Simulation summary

[PET-OMAD-S (machine-learned potential)] Lu2ScMg9 (space group P-3m1) (remark: without LO-TO splitting): highest-frequency Γ mode without LO–TO splitting = 242 cm⁻¹
[PET-MAD-S 1.6 (machine-learned potential)] C1 N1 Zr2 (space group Pmmn, orthorhombic): V/N = 12.5 Å³/atom
[DFT-PBEsol] Hf1 O6 Sr2 Zr1 (space group P4mm, tetragonal): conduction-band effective mass = 0.57 m0
[DFT-PBE] Cd1 Cl4 Zn1, two-dimensional crystal, +1.2% in-plane biaxial strain (remark: without LO-TO splitting): highest-frequency Γ mode without LO–TO splitting = 240 cm⁻¹
[SevenNet-0 (machine-learned potential)] tantalum ditelluride (TaTe2) (space group Pa-3, cubic): V/N = 26.7 Å³/atom; vs observed: TaTe2 (C2/m): volume 26.32 Å³/atom (diffraction)
[DFT-r2SCAN] Cu1 Ge1 In1 Se4 (space group I-4, tetragonal), -2% (001) biaxial strain: strain along the (001) plane normal = 2.340 %
[SCAN] Co1 Pt1 Si4 (space group R-3m, rhombohedral) (remark: doubtful: it includes the strain energy of another functional's geometry): formation enthalpy = -0.51 eV/atom
[PET-OMat-S (machine-learned potential)] Nb1 Si4 Ti1 (space group F222, orthorhombic), -0.75% (001) biaxial strain: V/N = 14.3 Å³/atom